Computed values

compound	symmetry	measured	theory	cell volume per atom [Å³/atom]
Bi5 La3 Mn1	P63/mcm, #193	volume = 29.46 Å³/atom (193 K, diffraction)	GGA-PBE	30.3
BAl7P8	R3m	-	PET-MAD-S 1.6 (machine-learned potential)	19.4